Simulation summary

compound  symmetry  case  theory  theoretical VBM–CBM gap [eV]  experiment
AuSb  R-3m  -  HSE  0.0  -
barium trisulfide (BaS₃)  Aea2  (100)-oriented surface, 6.8 Å film  HISS  2.7  BaS3 (P-421m): band gap = 2.51 eV (nanostructure, diffuse reflectance)
Ba2Sr3Ca4  C2/m  -  HSE  0.0  -
Ta₃Cr(110)  P4/mmm  6.7 Å film  MS0  0.0  -
YbFe₄Ge₂(100)  P4₂/mnm  7.1 Å film  HSE03  0.0  -
Mg₂Cd₆TeSSe₆  P1  -  r²SCAN  1.5  -
SrLaGaO4  I4mm  (100) surface, 7.7 Å film  HSE12  4.5  -
LuSbI₆  C2  2D sheet, 3 layers  HISS  3.5  -